1. In2PBr [Pmn21], 2D sheet, 1 layer: PBE+D3(BJ) ionization energy 5.55 eV
2. (110)-oriented chalcopyrite MgSnAs2 surface [I-42d], 4.3 Å film: LDA ionization energy 5.57 eV
3. (11-20)-oriented AlInO3 surface [R3c], 10.4 Å film: PBE+D3(BJ) ionization energy 6.73 eV
4. (100)-oriented TiSiO4 surface [Cmmm], 6.3 Å film: PBE ionization energy 7.76 eV
5. (010)-oriented ordered Mg0.2Cd0.8S0.2Te0.8 surface [Cm], 6.9 Å film: LDA ionization energy 5.66 eV
6. (10-10)-oriented B4 MgO surface, 14.3 Å film: PBE ionization energy 5.19 eV; vs experiment: MgO (Fm-3m): ionisation energy 9.1 eV (UPS)
7. Ge2S3Se, Te substituting for S (site 2 of 3) in a sheet, 1 in 18: PBE (remark: doubtful) ionization energy 5.95 eV
8. InGaO3 [R-3], (0001) surface, 9.3 Å film: LDA ionization energy 6.60 eV
9. rutile (TiO2), (110) surface plane, 9.6 Å film: r²SCAN+rVV10 ionization energy 7.72 eV; vs experiment: ionisation energy 8.2 eV ((110) face)
10. (100)-oriented HInO2 surface [Pmn21], 10.0 Å film: PBE ionization energy 6.49 eV
11. (010)-oriented In2GaAsSb2 surface [Imm2], 6.6 Å film: HSE06+D3(BJ) ionization energy 4.97 eV
12. alpha-SnSe, 2D sheet, 2 layers: HSE06@PBE ionization energy 4.65 eV; vs experiment: SnSe (orthorhombic (GeS-type, Pnma)): ionisation energy 4.92 eV ((100) face, XPS secondary cut-off)
13. (010)-oriented ordered PbZr0.5Ti0.5O3 surface [Amm2], 12.0 Å film: PBEsol ionization energy 5.48 eV
14. (100)-oriented La4N2S3 surface [Pnnm], 10.2 Å film: LDA (remark: doubtful: the cells may differ in a second way, such as a distortion that only some of them made, so their differences needn't come from the stated change) ionization energy 4.43 eV
15. (11-20)-oriented KHgSb surface [P63/mmc], 4.8 Å film: PBEsol ionization energy 3.54 eV
16. GeSb2STe3, sheet: PBE (remark: doubtful) ionization energy 4.87 eV
17. Ga3PAs2 [Imm2], (010) surface, 12.0 Å film: LDA ionization energy 5.04 eV
18. Ba2CdAs2 [Cmc21], (100) surface, 6.8 Å film: PBEsol ionization energy 3.45 eV
19. (010)-oriented SnGeSiN4 surface [P21/m], 7.9 Å film: PBE+D3(BJ) ionization energy 5.64 eV
20. (110)-oriented zinc blende GaSb surface, 6.6 Å film: HSE06 ionization energy 4.97 eV; vs experiment: ionisation energy 4.91 eV ((110) face)
21. GeAsSe [Pnna], sheet, 3 layers: PBEsol+D3(BJ) ionization energy 5.30 eV
22. (110)-oriented ordered InP0.5As0.5 surface [I-42d], 8.6 Å film: PBEsol ionization energy 5.03 eV
23. NaNO2 [Imm2], (010) surface, 10.8 Å film: PBEsol ionization energy 6.27 eV
24. zinc-blende SiGe [F-43m], (110) surface, 7.9 Å film, hydrogen-capped: HSE06@PBE ionization energy 4.93 eV